Computed values

Task: estimate the r2SCAN result for α-Ta2C (P-3m1).
Answer: resistivity ρ at 300 K 14 μΩ cm
Experiment gives Ta2C (P-3m1) a resistivity of 49 μΩ cm (293 K).

Q: What does PBEsol give for hexagonal GaAg (P-6m2)?
A: The resistivity ρ at 300 K is 10 μΩ cm.

Q: What does PBEsol give for C15 Pd$_2$Sr?
A: The resistivity ρ at 300 K is 24 μΩ cm.

Q: What does r2SCAN give for rock-salt lanthanum monosulfide (Fm-3m)?
A: The resistivity ρ at 300 K is 18 μΩ cm.
Experiment gives it a resistivity of 25 μΩ cm (295 K).